When In2GaAlP4 (space group P3m1) (P3m1 order with 20% unlike pairs) is calculated with PET-OMAD-S (machine-learned potential), the volume is 23 Å³ per atom.
We ran GFN1-xTB (tight binding) on trigonal ordered Ga0.5Al0.5P (space group P3m1, No. 156) (at p = 0.5 GPa) and found that its lowest optical phonon at the zone centre (negative if imaginary) is 81.42 cm⁻¹.
In experiments on GaAs (F-43m), the volume is 22.59 Å³/atom (diffraction). When wurtzite gallium arsenide (space group P63mc, No. 186) is calculated with r²SCAN, the volume is 23 Å³ per atom.
We ran PBEsol0 on rhombohedral ordered GeSe0.5Te0.5 (space group R-3m, No. 166) and found that its calculated band gap is 0.9 eV.
When monoclinic ordered Ge0.25Si0.75O2 (space group C2/m, No. 12) ((100) biaxial strain, ε = +0.5%) is calculated with GGA-PBE, the mean electron mass is 0.41 electron masses.
We ran LDA on orthorhombic CaPbTi2O6 (space group Pmm2, No. 25) (remark: doubtful: it includes the strain energy of another functional's geometry) and found that its energy of formation is -3.0 eV per atom.
When tetragonal Ru2MoSi6 (space group I4/mmm, No. 139) is calculated with MACE-MPA-0 (machine-learned potential), the shear modulus (Hill average) is 84.79 GPa, the Young's modulus (Hill average) is 222.1 GPa, the elastic constant C11 is 266.5 GPa, the elastic constant C12 is 192.6 GPa, the elastic constant C13 is 127.2 GPa and the elastic constant C33 is 325.1 GPa.
When tetragonal La2RuAlO6 (space group P4/mmm, No. 123) is calculated with r²SCAN, the density of states within about 0.2 eV of the Fermi level is 0.184 states/eV per atom, the spin polarisation near the Fermi level is -68.01 % and the largest spin moment on one atom is 0.731 μB.
When rhombohedral InGaNAs (space group R3m, No. 160) ((11-20) biaxial strain, ε = -1%) is calculated with GGA-PBEsol, the lattice constant a is 3.595 Å, the lattice constant c is 19.65 Å, the density is 6.112 g/cm³, the mean distance to the nearest neighbour is 2.216 Å, the shortest distance from N to its first shell of neighbours is 2.108 Å and the longest distance from N to its first shell of neighbours is 2.154 Å.
When orthorhombic Pb3HfSn2O9 (space group Cmmm, No. 65) is calculated with GGA-PBE, the calculated band gap is 2.5 eV.
When orthorhombic TaMoNbWN4 (space group Pmm2, No. 25) (sheared by +4.5% between the [100] and [010] axes) is calculated with rSCAN, the density of states within about 0.2 eV of the Fermi level is 0.382 states/eV per atom.
We ran GGA-PBEsol on tetragonal Ca2TiSiO6 (space group P4/mmm, No. 123) (uniaxial strain ∥ [110]: -0.5%) (remark: doubtful) and found that its mean electron mass is 0.53 electron masses.
When rhombohedral ordered Si3.5Ge1.5C2 (space group R3m, No. 160) is calculated with rSCAN, the calculated band gap is 0.0 eV.
We ran PBE+D3(BJ) on monoclinic ordered W0.5Mo0.5Te2 (space group Pm, No. 6) (under biaxial strain of -3% in the (001) plane, other dimensions fixed) and found that its density of states within about 0.4 eV of the Fermi level is 0.321 states/eV per atom and its mean in-plane stress, positive in tension is -6.516 GPa.
When tetragonal BaSrHfTiO6 (space group P4/nmm, No. 129) ((001) biaxial strain, ε = -0.75%) is calculated with CHGNet 0.3.0 (machine-learned potential), the energy relative to the unstrained cell is 1.527 meV/atom and the mean in-plane stress, positive in tension is -2.449 GPa.
Experiment gives Na3Bi (6-layer polytype, P63/mmc) a band gap of 0.07 eV (film, 3 layers, 4.5 K, scanning tunnelling spectroscopy). We ran B3LYP on cubic Na3Bi (sodium bismuthide) (space group Fm-3m, No. 225) and found that its calculated smallest direct gap is 0.613 eV.
When Ga2TeSe (space group P-6m2) (+1.6% uniaxial strain along [1-100]) is calculated with PBE+D3(BJ), the mean transverse strain is -0.361 %.
We ran PET-OMAD-S (machine-learned potential) on Mn5Si3-type Y5Si3 (uniaxial strain ∥ [0001]: -0.5%) and found that its volume is 24 Å³ per atom.
Experiment gives unstrained SrRuO3 (orthorhombic) a saturation moment per atom of 0.28 μB (low temperature). We ran GGA-PBE on tetragonal SRO (space group I4/mcm, No. 140) (uniaxial strain ∥ [110]: +3%) and found that its net moment is 0.4 μB per atom.
We ran GGA-PBEsol on PbAlS2F (space group P4/mmm) (remark: without LO-TO splitting) and found that its top optical phonon is 463 cm⁻¹.
We ran RPBE on MgBi2TiO6 (space group R3) (-0.8% biaxial strain in the (0001) plane) and found that its mean electron mass is 0.92 electron masses.
We ran PBEsol+D3 on Ga2Al2P3As (space group Amm2) (+1.2% uniaxial strain along [010]) and found that its energy relative to the unstrained cell is 1.106 meV/atom and its uniaxial stress, positive in tension is 1.433 GPa.
We ran PET-OMAD-S (machine-learned potential) on rhombohedral GaAlAsSb (space group R3m, No. 160) (remark: without LO-TO splitting) and found that its top optical phonon is 350 cm⁻¹.
When WMoSe4 (space group P21/m) (+2.4% uniaxial strain along [100]) is calculated with SevenNet-l3i5+D3(BJ) (machine-learned potential), the energy relative to the unstrained cell is 2.988 meV/atom and the uniaxial stress, positive in tension is 1.997 GPa.